DFT results

With r²SCAN, we obtain for AgCaAsS$_4$ (C2) (remark: doubtful: the cells may differ in a second way, such as a distortion that only some of them made, so their differences needn't come from the stated change) a calculated bandgap energy of 1.01 eV.
With r²SCAN, we obtain for TlBa$_2$PCl$_2$ (P$\bar{6}$m2) a calculated bandgap energy of 0.79 eV.
Calculations on rhombohedral Ag3KLiNaP2 (#160) (on the lattice of KNaLiAu3P2) with SOGGA11-X yield a calculated bandgap energy of 2.51 eV.
With vdW-DF-C09, we obtain for WMoN$_4$ (P$\bar{6}$m2) ((11$\bar{2}$0) in-plane biaxial strain of +3%) a calculated bandgap energy of 0.85 eV.
Calculations on Mo$_3$S$_4$Te$_2$ (P$\bar{3}$m1) with DFT-LDA yield a calculated bandgap energy of 0.00 eV.
Calculations on Hg$_3$MgSeTe$_3$ (P3m1) with HSE yield a calculated bandgap energy of 0.19 eV.
Calculations on C$_8$H$_{12}$ (C2/c) (at 6 GPa) with GLLB-SC yield a calculated bandgap energy of 8.82 eV.
With GGA-PBEsol, we obtain for ZnLiSeH (R$\bar{3}$m) a calculated bandgap energy of 2.03 eV.
With HSE, we obtain for Ni$_3$Co$_4$Ag (P3m1) ((0001) in-plane biaxial strain of -2.25%, no out-of-plane cell relaxation) a calculated bandgap energy of 0.00 eV.
Calculations on beta-TeO$_2$ (Pbca) (at 8 GPa) with r2SCAN+D3(BJ) (remark: doubtful: it relaxed to a cell whose proportions differ from the given one's by over 8%) yield a calculated bandgap energy of 2.60 eV. Measurements on TeO2 (Pbca) at ambient pressure find an optical gap of 3.7 eV (optical absorption).
Calculations on SnIn$_2$Nb$_5$ (I4/mmm) with OFR2 yield a calculated bandgap energy of 0.00 eV.
Calculations on Ni$_2$Pt$_2$Co$_3$Pd$_3$ (P4mm) with GGA-PBEsol yield a calculated bandgap energy of 0.00 eV.
With HSE, we obtain for ZnCu$_2$Ba$_2$O$_2$S$_2$ (I4/mmm) (using the Sr$_2$Cu$_2$ZnO$_2$S$_2$ cell parameters) (remark: doubtful: two programs disagree under PBEsol) a calculated bandgap energy of 2.62 eV.
With HSE06+D3, we obtain for Sc$_2$CI$_2$ (P$\bar{3}$m1) ((0001) in-plane biaxial strain of -0.5%) a calculated bandgap energy of 0.64 eV.
With HSE, we obtain for Sn$_3$Ge$_3$Se$_5$Te (P4mm) a calculated bandgap energy of 0.38 eV.
Calculations on Cd$_4$SeSPo$_2$ (Aem2) with HSE yield a calculated bandgap energy of 0.55 eV.
Calculations on SnW$_2$Ta (Ama2) with AM05 yield a calculated bandgap energy of 0.00 eV.
With HSE, we obtain for CuIF6 (P3m1) a calculated bandgap energy of 0.00 eV.
Calculations on Cd5ZnS3Se3 (P3m1) with TPSS yield a calculated bandgap energy of 0.90 eV.
With HSE, we obtain for AlGa$_2$BiN$_4$ (Aem2) a calculated bandgap energy of 0.97 eV.
With WC, we obtain for B$_5$Al$_3$PSb$_7$ (Pmm2) (under uniaxial strain of -2.4% in the [100] direction, other dimensions fixed) a calculated bandgap energy of 0.00 eV.
Calculations on Cu$_2$Ni$_5$V (I4/mmm) ((001) in-plane biaxial strain of +2.4%) with HSE yield a calculated bandgap energy of 0.00 eV.
Calculations on Al$_3$Pd$_7$ (C2/m) ((010) in-plane biaxial strain of -2.4%, no out-of-plane cell relaxation) with GGA-PBEsol yield a calculated bandgap energy of 0.00 eV.
Calculations on Al$_3$Ga$_2$InAs$_6$ (P3m1) (uniaxial [11$\bar{2}$0] strain of -1.6%) with DD-r2SCANH yield a calculated bandgap energy of 1.40 eV.